Simulation summary

ordered Mg0.5Zn0.5S0.875Se0.125 (P3m1, trigonal), +3% biaxial strain in (10-10), no Poisson relaxation by GGA-PBEsol → calculated band gap 1.56 eV
FePt5 (P4/mmm, tetragonal), spiral magnetic structure, 120° turn angle by GGA-PBEsol → density of electronic states g(E) within roughly 0.4 eV on either side of the Fermi level 1.304 states/eV per atom, maximum spin magnetic moment on a single atom 2.841 Bohr magnetons, total energy with respect to the ferromagnetically initialised state 97.65 meV per Fe atom
trirutile-type MgTa2O6, -3% equibiaxial strain in (001) by LDA → calculated minimum vertical band gap 3.111 eV [experimental value: MgTa2O6 (P42/mnm): optical gap = 4.28 eV (at an unstated temperature, from the absorption edge in transmission, on a single crystal)]
Cd4MgHgSe4Te2 (Pmm2, orthorhombic), at p = 3 GPa by GGA-PBEsol → calculated band gap 0.39 eV
trigonal FeGa2S4, FM by rev-vdW-DF2 → total magnetic moment per atom 0.55 Bohr magnetons per atom
willemite-II Si3N4 by GFN1-xTB (tight binding) (remark: doubtful) → harmonic average of the effective mass of holes over crystal directions 2.371 mₑ
C10H18Br2N4S2Sn (P-1, triclinic) by vdW-DF2 (remark: doubtful: the cell's symmetry or starting geometry may have kept it from a lower structure) → calculated band gap 3.35 eV
Cr2Ir (Fd-3m), -0.5% biaxial strain in the (001) plane by r²SCAN → mass per unit volume 13.57 g/cm^3, mean nearest-neighbour distance 2.468 Å, shortest Ir–neighbor distance in the first coordination shell 2.738 Å, longest Ir–neighbour distance in the first coordination sphere 2.866 Å, εzz (z normal to the (001) plane) 0.462 %
HfAu4Zn (C2/m, monoclinic) by GGA-PBEsol → Debye temperature from elastic wave velocities 211.4 K
Nb2Co3Mo (R-3m) by HISS → calculated band gap 0.00 eV
TiMnCo4 (F-43m, cubic) by GGA-PBEsol (remark: without LO-TO splitting) → highest phonon wavenumber at q = 0 (without LO–TO splitting) 414 cm-1
orthorhombic perovskite SrMoO3 (Imma, orthorhombic) by PET-OMat-S (machine-learned potential) → mean atomic volume 13.3 Å³/atom
InGeS3 (C2/m, monoclinic) by r2SCAN+D3(BJ) → mean atomic volume 22.6 Å³/atom
InGaMgO4 (R3m, rhombohedral), -0.8% equibiaxial strain in (0001) by r²SCAN → mean atomic volume 11.5 Å³/atom
Fe4B3 (C2/c, monoclinic), [001], [010] shear strain component = +3% by GGA-PBEsol → density of electronic states g(E) within roughly 0.4 eV on either side of the Fermi level 0.687 states/eV per atom, spin polarisation of the electronic states near the Fermi level -31.00 %, maximum spin magnetic moment on a single atom 1.719 Bohr magnetons, E_strained − E_unstrained 2.977 meV per atom, stress in shear 3.831 GPa
Ag5Al2 (I4/mmm, tetragonal), at p = 2.5 GPa by HSE03 → mean atomic volume 16.4 Å³/atom
GaAl2B2P5 (R3m, rhombohedral) by evGW0@r2SCAN → strong-absorption edge at α = 10 × 10⁴ cm⁻¹ 3.744 eV, reflectance at 589 nm 25.22 %, index of refraction n for 589 nm light 3.018, optical constant k at λ = 589 nm 0.001, index of refraction n for 193 nm light 2.987, optical constant k at λ = 193 nm 3.560
C9H5N (P-1, triclinic), +3% equibiaxial strain in (010) by r2SCAN+D3(BJ) → longest H–neighbour distance in the first coordination sphere 1.085 Å, εzz (z normal to the (010) plane) -1.079 %
Ti4MoCo3 (P4/mmm) by LAK → density of electronic states g(E) within roughly 0.2 eV on either side of the Fermi level 0.916 states/eV per atom
Cd4GeSiO8 (P2/m), +0.8% biaxial strain in the (010) plane by r²SCAN (remark: doubtful: two programs disagree under PBEsol) → harmonic average of the effective mass of holes over crystal directions 2.031 mₑ
Ti3Ni3PtAs4 (Cm, monoclinic) by HSE → calculated band gap 1.00 eV
MnCo2Ga3 (P4/mmm, tetragonal) by GGA-PBEsol → frequency of the lowest Γ-point optical mode (negative values denote imaginary frequencies) 116.3 cm-1
CaVO2 (C2/m) by PET-OMat-S (machine-learned potential) (remark: doubtful) → mean atomic volume 12.2 Å³/atom
NiGeO2 (P4/nmm, tetragonal) by r2SCAN+rVV10 → ΔEf -0.97 eV atom⁻¹
Hf2NbMo3 (R-3m, rhombohedral), +2% equibiaxial strain in (0001) by r²SCAN → mean atomic volume 18.8 Å³/atom
FeAlSn (I4mm, tetragonal), +0.75% equibiaxial strain in (001) by GGA-PBEsol → orbital moment of the most magnetic element 0.043 Bohr magnetons, E_strained − E_unstrained 0.767 meV per atom, average in-plane stress (tensile positive) 1.147 GPa
Y6In2N (Fm-3m, cubic) by v2-sregTM (remark: doubtful) → density of electronic states g(E) within roughly 0.2 eV on either side of the Fermi level 0.740 states/eV per atom
tetragonal double perovskite Sr2ZnWO6 by HSE → calculated band gap 4.54 eV
cinnabar CdTe (P3121, trigonal) by WC (remark: doubtful: the gap is so narrow that the bands may be crossed or inverted) → calculated minimum vertical band gap 0.124 eV [experimental value: CdTe (zincblende, F-43m): band gap = 1.43 eV (298 K)]
Zn2EuSb2 (P-3m1) by rMS-RPBEl → total magnetic moment per atom 1.39 Bohr magnetons per atom [experimental value: saturation moment per atom = 1.44 μB (trigonal CaAl2Si2-type, single crystal, in a saturating field, 2 K, SQUID magnetometry)]
U2NiZnSn2 (P-6m2, hexagonal), +1% equibiaxial strain in (0001) by GGA-PBEsol → total magnetic moment per atom 0.85 Bohr magnetons per atom
PdFe2CoNi (P4mm, tetragonal) by HSE → calculated band gap 0.00 eV